DFT results

With vdW-DF3-opt1, we obtain for Ca2MgSi3 [R-3m] an atomic volume of 19.6 Å³/atom.

With LDA, we obtain for monoclinic Al4PN2Sb [Pm] an enthalpy of formation of -0.81 eV/atom.

As measured, unstrained NbRuSi (TiFeSi type, oI36, Ima2) has a band gap of 0 eV (a metal, no gap). With GGA-PBEsol, we obtain for NbRuSi [P-6m2] (+1% biaxial strain in the (10-10) plane) a theoretical VBM–CBM gap of 0.00 eV.

Calculations on orthorhombic ordered BaS0.25Se0.75 [Cmmm] ((100) plane strained biaxially by +1.2%) with r²SCAN yield a lowest zone-center optical phonon frequency (negative if imaginary) of 55.75 cm⁻¹, an average high-frequency dielectric constant of 4.632 and a long-wavelength index of refraction (isotropic average) of 2.152.

As measured, unstrained CaWO4 (I41/a) has a refractive index of 1.92 (at 430 nm). As measured, unstrained CaWO4 (scheelite, I41/a) has an electronic permittivity of 3.75 (along c). Calculations on tetragonal CaWO4 [I4_1/a] (+1.5% [001]/[110] shear strain) with r²SCAN yield a lowest zone-center optical phonon frequency (negative if imaginary) of 84.64 cm⁻¹, an average high-frequency dielectric constant of 3.606 and a long-wavelength index of refraction (isotropic average) of 1.899.

With PET-OMAD-S (machine-learned potential), we obtain for rhombohedral In4NP3 [R3m] ((0001) plane strained biaxially by +1%) (remark: without LO-TO splitting) a highest-frequency Γ mode without LO–TO splitting of 499 cm⁻¹.

Calculations on LiNbO3-type ZnPbO3 with GGA-PBEsol yield an enthalpy of formation of -1.11 eV/atom.

Calculations on tetragonal Y3Fe2Hg [P4/mmm] with PET-OMat-S (machine-learned potential) (remark: not the ground state; without LO-TO splitting) yield a highest-frequency Γ mode without LO–TO splitting of 174 cm⁻¹.

In experiments on InN (wurtzite, P63mc), the density is 6.78 g/cm³. With r²SCAN, we obtain for hexagonal InN [P-6m2] a mass density of 8.191 g/cm^3, an avg. NN distance r_NN of 2.361 Å, a cell parameter a of 3.216 Å, a unit-cell edge length c of 2.916 Å and a mean distance d_avg of the 6 nearest atoms from the In site of 2.361 Å.

With PET-MAD-S 1.6 (machine-learned potential), we obtain for rhombohedral Ge2C3 [R3m] an enthalpy of formation of 0.69 eV/atom.

With GGA-PBEsol, we obtain for cubic ZnPdP [F-43m] an enthalpy of formation of -0.24 eV/atom.

With GGA-PBEsol, we obtain for tetragonal ZnWO4 [I4_1/a] a max. Γ phonon freq. (computed cell) of 872.1 cm⁻¹.

With HSE06, we obtain for tetragonal SrNiRuGe2 [I-4m2] ((001) biaxial strain, ε_∥ = +3%, ε_⊥ = 0) (remark: without LO-TO splitting) a highest-frequency Γ mode without LO–TO splitting of 257 cm⁻¹.

Calculations on rhombohedral AuInSe2 [R3m] with r²SCAN yield an atomic volume of 22.8 Å³/atom.

Calculations on monoclinic NS [P2_1/c] with rev-vdW-DF2 yield an atomic volume of 16.6 Å³/atom.

Calculations on cubic Cu7Ag [Fm-3m] with GFN1-xTB (tight binding) (remark: without LO-TO splitting) yield a highest-frequency Γ mode without LO–TO splitting of 184 cm⁻¹.

Calculations on monoclinic YSc3Al4Pb4 [Cm] (keeping the YSc3Al4Ge4 lattice) with r2SCAN+rVV10 yield a mean density of states in a window of roughly ±0.4 eV centred on E_F of 0.314 states/eV per atom.

With r²SCAN, we obtain for MgZrIrCo [F-43m] (+3% biaxial strain in the (110) plane, other dimensions held) an avg. NN distance r_NN of 2.744 Å, a shortest center-to-vertex distance in the Zr coordination polyhedron of 2.742 Å and a maximum distance from Zr to its first-shell neighbors of 2.804 Å.

Calculations on Cu2InGa [P4/mmm] with HSE12s yield a theoretical VBM–CBM gap of 0.00 eV.

With GGA-PBEsol, we obtain for orthorhombic CdBeSSe [Pmn2_1] ((001) plane strained biaxially by +0.8%) a theoretical lowest direct band-gap energy E_dir of 1.931 eV.

Experimentally, AgAlSe2 (I-42d) has a band gap of 2.55 eV. With LDA, we obtain for AgAlSe2 [P42/m] a theoretical lowest direct band-gap energy E_dir of 2.659 eV.

Calculations on tetragonal Fr2KInH2F4 [I4/mmm] with DD-r2SCANH+SOC yield a theoretical lowest direct band-gap energy E_dir of 8.704 eV.

Calculations on monoclinic SbTe5 [P2/m] with GGA-PBEsol yield a lowest zone-center optical phonon frequency (negative if imaginary) of 20.19 cm⁻¹.

Calculations on rhombohedral KRhSSe [R3m] with DSH yield a theoretical lowest direct band-gap energy E_dir of 2.541 eV.